Formula	Space group	Case	measured	Theory	Result
gamma-Ge₃N₄	Fd3̄m, no. 227	beryllium dopant on a germanium site (6-fold site), 1 in every 12 substituted	-	DFT-r2SCAN	lattice parameter a 8.207 Å; average distance from the dopant site to its 6 nearest neighbors 2.058 Å; relative variation of the volume per atom -0.341 %
Mg₃Zn₅S₅Te₃	P3m1, no. 156	-	-	DFT-r2SCAN	lattice parameter a 4.083 Å; c-axis length 26.77 Å
V₈AlGe₂	C2/m, no. 12	-	-	DFT-r2SCAN	lattice parameter a 12.48 Å; b lattice parameter 4.250 Å; c-axis length 6.461 Å; mass per unit volume 6.449 g/cm^3; mean distance to the closest neighbouring atom 2.489 Å; β (conventional cell) 119.4 deg
ScMoO₂	R3̄m, no. 166	-	-	DFT-r2SCAN	lattice parameter a 3.045 Å; c-axis length 18.88 Å; mass per unit volume 5.681 g/cm^3; mean distance to the closest neighbouring atom 2.056 Å; minimum nearest-neighbour distance 2.050 Å
Ta₃Al₂C	P4₁32, no. 213	scandium dopant on a tantalum site, 1 in every 12 substituted	-	DFT-r2SCAN	lattice parameter a 7.082 Å; average distance from the dopant site to its 2 nearest neighbors 2.251 Å; relative variation of the volume per atom 0.980 %
chalcopyrite CuGaS₂	I4̄2d, no. 122	carbon dopant on a sulfur site, 1 in every 16 substituted	-	DFT-r2SCAN	lattice parameter a 5.287 Å; c-axis length 10.37 Å; average distance from the dopant site to its 4 nearest neighbors 1.935 Å; relative variation of the volume per atom -2.547 %
ZrBi	P213	-	-	DFT-r2SCAN	lattice parameter a 5.812 Å
RbAg₃Se₂	P3̄m1, no. 164	-	-	DFT-r2SCAN	lattice parameter a 5.849 Å; c-axis length 6.354 Å
BaYNO	Pca2₁, no. 29	-	-	DFT-HSE06	lattice parameter a 7.114 Å; b lattice parameter 8.439 Å; c-axis length 5.570 Å; mass per unit volume 5.090 g/cm^3; mean distance to the closest neighbouring atom 2.331 Å; minimum nearest-neighbour distance 2.234 Å
UPt2Sn	P63/mmc	-	-	DFT-PBEsol	lattice parameter a 4.129 Å; c-axis length 11.43 Å; mass per unit volume 14.70 g/cm^3; mean distance to the closest neighbouring atom 2.771 Å; minimum nearest-neighbour distance 2.763 Å
TiPd₂O₆	P3̄1m, no. 162	-	-	DFT-HSE06	lattice parameter a 4.990 Å; c-axis length 4.255 Å; mass per unit volume 6.455 g/cm^3; mean distance to the closest neighbouring atom 1.971 Å; average bond length from Ti to its 6 closest atoms 1.976 Å
MgCdSTe	R3m, no. 160	-	-	DFT-r2SCAN	lattice parameter a 4.336 Å; c-axis length 42.72 Å
UNi₂As₂	Cmme, no. 67	zinc dopant on a nickel site (5-fold site), 1 in every 12 substituted	-	DFT-PBEsol	lattice parameter a 5.883 Å; b lattice parameter 5.870 Å; c-axis length 9.059 Å; average distance from the dopant site to its 5 nearest neighbors 2.455 Å; relative variation of the volume per atom 1.419 %
L12 TiPd₃	Pm3̄m, no. 221	manganese dopant on a titanium site, 1 in every 8 substituted	-	DFT-r2SCAN	lattice parameter a 3.894 Å; average distance from the dopant site to its 12 nearest neighbors 2.778 Å; relative variation of the volume per atom 0.087 %
Zr₂TiPd₂Ni₂As₄	P1, no. 1	-	-	DFT-r2SCAN	lattice parameter a 3.835 Å; b lattice parameter 6.457 Å; c-axis length 7.373 Å
IrSn	P3̄m1, no. 164	nickel dopant on a tin site, 1 in every 18 substituted	-	DFT-r2SCAN	lattice parameter a 3.962 Å; c-axis length 5.636 Å; average distance from the dopant site to its 6 nearest neighbors 2.558 Å; relative variation of the volume per atom -1.330 %
Sc₂Co₂GeSi	P4mm, no. 99	-	-	DFT-r2SCAN	lattice parameter a 3.816 Å; c-axis length 6.339 Å; mass per unit volume 5.549 g/cm^3; mean distance to the closest neighbouring atom 2.468 Å; average bond length from Sc to its 8 closest atoms 2.760 Å
NbW4	I4/m	-	-	DFT-r2SCAN	lattice parameter a 7.142 Å; c-axis length 3.186 Å; mass per unit volume 16.92 g/cm^3; mean distance to the closest neighbouring atom 2.753 Å; average bond length from Nb to its 14 closest atoms 2.953 Å
Ba₂SrMgO	P4/mmm, no. 123	-	-	DFT-r2SCAN	lattice parameter a 5.698 Å; c-axis length 5.133 Å
Au₅InGe	P4/mmm, no. 123	-	-	DFT-r2SCAN	lattice parameter a 4.375 Å; c-axis length 6.877 Å
La2Pd4As3Te	C222	Sn substituting for As (5-fold site), 1 in 9	-	DFT-PBEsol	lattice parameter a 6.455 Å; b lattice parameter 6.397 Å; c-axis length 9.870 Å; average distance from the dopant site to its 5 nearest neighbors 2.698 Å; relative variation of the volume per atom 1.372 %
Gd2Ni12As7	P-6	La substituting for Gd (18-fold site), 1 in 4	-	DFT-PBEsol	lattice parameter a 9.260 Å; c-axis length 3.820 Å; average distance from the dopant site to its 18 nearest neighbors 3.111 Å; relative variation of the volume per atom 0.983 %
Sr2Mg6Sn3	P-62m	-	-	DFT-r2SCAN	lattice parameter a 8.681 Å; c-axis length 4.754 Å; mass per unit volume 3.624 g/cm^3; mean distance to the closest neighbouring atom 2.999 Å; minimum nearest-neighbour distance 2.842 Å
Nb₆MoRu	I4/mmm, no. 139	iridium dopant on a ruthenium site, 1 in every 4 substituted	-	DFT-r2SCAN	lattice parameter a 4.569 Å; c-axis length 13.10 Å; average distance from the dopant site to its 8 nearest neighbors 2.795 Å; relative variation of the volume per atom 0.117 %
Ca₄Ir	I4₁/amd, no. 141	ruthenium dopant on an iridium site, 1 in every 6 substituted	-	DFT-r2SCAN	lattice parameter a 9.037 Å; c-axis length 8.243 Å; average distance from the dopant site to its 8 nearest neighbors 2.965 Å; relative variation of the volume per atom 0.156 %
Y₃Ni	Pnma, no. 62	-	a = 6.908, b = 9.642, c = 6.355 Å (cementite Fe3C-type orthorhombic, Pnma setting, powder XRD, on the paper's own axes)	DFT-PBEsol	lattice parameter a 6.773 Å; b lattice parameter 9.468 Å; c-axis length 6.268 Å; mass per unit volume 5.378 g/cm^3; mean distance to the closest neighbouring atom 2.711 Å; minimum nearest-neighbour distance 2.700 Å
BiInSb6Te12	P1	-	-	r2SCAN+D3(BJ)	lattice parameter a 4.293 Å; b lattice parameter 7.424 Å; c-axis length 20.74 Å
Ca₂Au₃Bi	P6/mmm, no. 191	magnesium dopant on a calcium site (next to 12 Au and 2 Ca), 1 in every 12 substituted	-	DFT-r2SCAN	lattice parameter a 9.645 Å; c-axis length 3.557 Å; average distance from the dopant site to its 14 nearest neighbors 3.216 Å; relative variation of the volume per atom -1.069 %
Ca₂AgN	Cmcm, no. 63	-	-	DFT-r2SCAN	lattice parameter a 3.563 Å; b lattice parameter 18.47 Å; c-axis length 4.933 Å; mass per unit volume 4.134 g/cm^3; mean distance to the closest neighbouring atom 2.509 Å; average bond length from N to its 6 closest atoms 2.441 Å
SnNb₂O₆	C2/c, no. 15	-	SnNb2O6 (C2/c): a = 17.12 Å (film, 20 nm, X-ray diffraction, on the paper's own axes)	DFT-r2SCAN	lattice parameter a 17.17 Å; b lattice parameter 4.891 Å; c-axis length 5.587 Å; β (conventional cell) 91.42 deg
Pd3NiGa4	R3	Mn substituting for Ni, 1 in 4	-	DFT-r2SCAN	lattice parameter a 6.887 Å; c-axis length 8.405 Å; average distance from the dopant site to its 13 nearest neighbors 2.828 Å; relative variation of the volume per atom 1.536 %
Sn3Ge7Si2	P3m1	Sb substituting for Sn (next to 1 Ge and 3 Sn), 1 in 9	-	DFT-r2SCAN	lattice parameter a 4.122 Å; c-axis length 20.64 Å; average distance from the dopant site to its 4 nearest neighbors 2.739 Å; relative variation of the volume per atom 0.407 %